Computed values

ScAsTe (Pnma) | HSE06 | calculated smallest direct gap: 0.58 eV | calculated band gap in the presence of spin-orbit coupling: 0.47 eV
Ga₂BiP (I4̄2d) | HSE06 | calculated smallest direct gap: 0.44 eV
La₃YO₆ (Ia3̄) | HSE06 | calculated smallest direct gap: 4.77 eV | calculated band gap in the presence of spin-orbit coupling: 4.51 eV
As₂Te₂Se (C2/m) | HSE06 | calculated smallest direct gap: 1.06 eV | calculated band gap in the presence of spin-orbit coupling: 0.91 eV [experimental value: As2Te2Se (amorphous): optical gap = 1.2 eV (absorption gap extrapolated to 0 K)]
Ag₄SnSe₅ (P1) | r²SCANh | calculated smallest direct gap: 1.60 eV | calculated band gap in the presence of spin-orbit coupling: 1.38 eV | theoretical density: 5.76 g cm⁻³ | energy above the convex hull of competing phases: 48 meV per atom
Ba₂GeAs₂ (P2₁/c) | HSE06 | calculated smallest direct gap: 1.17 eV | calculated band gap in the presence of spin-orbit coupling: 0.90 eV
Zn₃(AsO₄)₂ (P2₁/c) | HSE06 | calculated smallest direct gap: 4.57 eV | calculated band gap in the presence of spin-orbit coupling: 4.40 eV
Li2BaTe2 (P-3m1) | r2SCAN | calculated smallest direct gap: 2.97 eV
Zr₃SnO₈ (P4̄3m) | HSE06 | calculated smallest direct gap: 5.83 eV
Hf3SnO8 (P-1) | HSE06 | calculated smallest direct gap: 5.69 eV
AgBiTe₂ (R3̄m) | HSE06 | calculated smallest direct gap: 1.38 eV [experimental value: AgBiTe2 (rocksalt (B1), Fm-3m): band gap = 0.3 eV]
ordered AgIn₀.₅Al₀.₅Te₂ (I4̄) | HSE06 | calculated smallest direct gap: 1.47 eV | calculated band gap in the presence of spin-orbit coupling: 1.25 eV
CaGa₂O₄ (Fd3̄m) | HSE06 | calculated smallest direct gap: 4.60 eV | theoretical density: 4.94 g cm⁻³ | energy above the convex hull of competing phases: 102 meV per atom
AlGePo (R3̄m) | HSE06 | calculated smallest direct gap: 0.65 eV | calculated band gap in the presence of spin-orbit coupling: 0.36 eV
Ag₅Hg₄P₈Cl₅ (C2/m) | HSE06 | calculated smallest direct gap: 2.25 eV | calculated band gap in the presence of spin-orbit coupling: 1.96 eV
Ba₄InSbO₈ (Cmmm) | HSE06 | calculated smallest direct gap: 4.30 eV
anti-bixbyite Mg₃N₂ | HSE06 | calculated smallest direct gap: 2.78 eV [experimental value: band gap = 2.8 eV]
mullite-type Al₅O₆(BO₃) | HSE06 | calculated smallest direct gap: 6.83 eV
ZnGaPS (R3m) | HSE06 | calculated smallest direct gap: 2.85 eV
CsHg5Cl11 (C2/m) | HSE06 | calculated smallest direct gap: 4.18 eV | calculated band gap in the presence of spin-orbit coupling: 3.90 eV
LiSrHf7O16 (P1) | PBE0 | calculated smallest direct gap: 2.82 eV | theoretical density: 8.52 g cm⁻³ | energy above the convex hull of competing phases: 85 meV per atom
NaLiO (P4/nmm) | HSE06 | calculated smallest direct gap: 5.10 eV
Mg₂ZnSeS₂ (Cmc2₁) | HSE06+D3 | calculated smallest direct gap: 4.00 eV | calculated band gap in the presence of spin-orbit coupling: 3.93 eV | theoretical density: 3.23 g cm⁻³ | energy above the convex hull of competing phases: 95 meV per atom
Ca5UN5 (C2/m) | HSE06 | calculated smallest direct gap: 1.67 eV
CuGaSeS (I212121) | r²SCANh | calculated smallest direct gap: 1.66 eV | calculated band gap in the presence of spin-orbit coupling: 1.64 eV | theoretical density: 5.04 g cm⁻³ | energy above the convex hull of competing phases: 8 meV per atom [experimental value: CuGaSeS (I-42d): optical gap = 1.92 eV (temperature not clearly stated, probably 77 K, absorption)]
AgPtPS2 (Cmc21) | HSE06 | calculated smallest direct gap: 1.34 eV | calculated band gap in the presence of spin-orbit coupling: 0.97 eV
SrPbBi₂TiNb₂O₁₂ (I4mm) | HSE06 | calculated smallest direct gap: 3.17 eV
Sr(C₃HO₄N₄)₂·4H₂O (C2/c) | HSE06 | calculated smallest direct gap: 3.02 eV
Hg5Ga2Se8 (I-4m2) | HSE06 | calculated smallest direct gap: 0.92 eV | calculated band gap in the presence of spin-orbit coupling: 0.79 eV
Ca₂TiO₄ (I4/mmm) | HSE06 | calculated smallest direct gap: 3.77 eV
greenockite (CdS) | HSE06 | calculated smallest direct gap: 2.23 eV [experimental value: band gap = 2.5 eV (wurtzite)]
Ba₃Ge₄Ta₆O₂₆ (P6̄2m) | HSE06 | calculated smallest direct gap: 4.56 eV